Calculated properties

| Compound | Symmetry | measured | Method | Remark | Result |
|---|---|---|---|---|---|
| Mn$_{2}$O$_{3}$(OH) | Ima2, orthorhombic | - | r2SCAN+U | - | maximum on-site magnetic moment 3.30 Bohr magnetons; magnetization 0.00 T; magnetic energy difference ΔE = E$_{other}$ − E$_{FM}$ (lowest-energy other order) -16 meV per magnetic atom |
| Mn$_{2}$C | Pnnm, orthorhombic | - | DFT-r2SCAN | - | maximum on-site magnetic moment 2.55 Bohr magnetons; magnetization 1.95 T; magnitude of the spin polarization at the Fermi level 13 % |
| MgV$_{3}$O$_{6}$ | P1, triclinic | - | r2SCAN+U | - | maximum on-site magnetic moment 1.48 Bohr magnetons; magnetization 0.58 T; magnetic energy difference ΔE = E$_{other}$ − E$_{FM}$ (lowest-energy other order) 9 meV per magnetic atom |
| Li$_{2}$CuO$_{2}$ | C2/m, monoclinic | Li2CuO2 (Immm): saturation moment per atom 0.198 μB (single crystal, in a saturating field, 1.45 K, pulsed-field magnetization to 60 T); Li2CuO2 (orthorhombic Immm): ordered moment 0.963 μB (single crystal, for Cu, 2 K, single-crystal neutron diffraction) | DFT-r2SCAN | - | maximum on-site magnetic moment 0.63 Bohr magnetons; magnetization 0.00 T; magnetic energy difference ΔE = E$_{other}$ − E$_{FM}$ (lowest-energy other order) -6 meV per magnetic atom |
| KFe$_{2}$O$_{3}$ | Cm, monoclinic | - | r2SCAN+U | - | maximum on-site magnetic moment 3.98 Bohr magnetons; magnetization 0.00 T |
| LiEu$_{2}$CuSb$_{2}$ | P$\bar{6}$m2, hexagonal | - | DFT-r2SCAN | - | maximum on-site magnetic moment 6.89 Bohr magnetons; magnetization 1.07 T; magnitude of the spin polarization at the Fermi level 100 %; magnetic energy difference ΔE = E$_{other}$ − E$_{FM}$ (lowest-energy other order) 5 meV per magnetic atom |
| YbSBr | Pmmn, orthorhombic | - | r2SCAN+rVV10 | the magnetic order is undecided | maximum on-site magnetic moment 0.76 Bohr magnetons; magnetization 0.00 T; magnitude of the spin polarization at the Fermi level 0.0 %; magnetic energy difference ΔE = E$_{other}$ − E$_{FM}$ (lowest-energy other order) -3 meV per magnetic atom |
| YRhSi | P4/nmm, tetragonal | - | DFT-r2SCAN | - | maximum on-site magnetic moment 0.10 Bohr magnetons; magnetization 0.06 T; magnitude of the spin polarization at the Fermi level 26 %; magnetic energy difference ΔE = E$_{other}$ − E$_{FM}$ (lowest-energy other order) 17 meV per magnetic atom |
| YMgCo2 | Pmma | - | DFT-r2SCAN | - | maximum on-site magnetic moment 1.88 Bohr magnetons; magnetization 0.51 T; magnitude of the spin polarization at the Fermi level 21 %; magnetic energy difference ΔE = E$_{other}$ − E$_{FM}$ (lowest-energy other order) 6 meV per magnetic atom |
| YSc$_{2}$Ge | P4/mmm, tetragonal | - | DFT-r2SCAN | - | maximum on-site magnetic moment 0.24 Bohr magnetons; magnetization 0.00 T; magnitude of the spin polarization at the Fermi level 0.0 %; magnetic energy difference ΔE = E$_{other}$ − E$_{FM}$ (lowest-energy other order) -2 meV per magnetic atom |
| Cs$_{2}$BiCl$_{6}$ | I4/mmm, tetragonal | - | r2SCAN+rVV10 | - | maximum on-site magnetic moment 0.10 Bohr magnetons; magnetization 0.00 T; magnitude of the spin polarization at the Fermi level 0.0 % |
| Ca2MnAlO5 | Ima2 | - | r2SCAN+U | - | maximum on-site magnetic moment 3.37 Bohr magnetons; magnetization 0.43 T; magnitude of the spin polarization at the Fermi level 100 %; magnetic energy difference ΔE = E$_{other}$ − E$_{FM}$ (lowest-energy other order) 5 meV per magnetic atom |
| La3Fe2Ni13 | Cmmm | - | DFT-r2SCAN | - | maximum on-site magnetic moment 2.99 Bohr magnetons; magnetization 0.46 T; magnitude of the spin polarization at the Fermi level 42 %; magnetic energy difference ΔE = E$_{other}$ − E$_{FM}$ (lowest-energy other order) 31 meV per magnetic atom |
| MnRhH$_{2}$ | P4/mmm, tetragonal | - | DFT-r2SCAN | - | maximum on-site magnetic moment 3.96 Bohr magnetons; magnetization 0.00 T; magnitude of the spin polarization at the Fermi level 0.0 %; magnetic energy difference ΔE = E$_{other}$ − E$_{FM}$ (lowest-energy other order) -138 meV per magnetic atom |
| Y$_{2}$FeO$_{5}$ | C2, monoclinic | - | r2SCAN+U | the magnetic order is undecided | maximum on-site magnetic moment 3.93 Bohr magnetons; magnetization 0.00 T; magnetic energy difference ΔE = E$_{other}$ − E$_{FM}$ (lowest-energy other order) -26 meV per magnetic atom |
| Sr$_{4}$FeOS$_{4}$ | P6$_{3}$mc, hexagonal | - | DFT-r2SCAN | - | maximum on-site magnetic moment 2.90 Bohr magnetons; magnetization 0.00 T; magnetic energy difference ΔE = E$_{other}$ − E$_{FM}$ (lowest-energy other order) -10 meV per magnetic atom |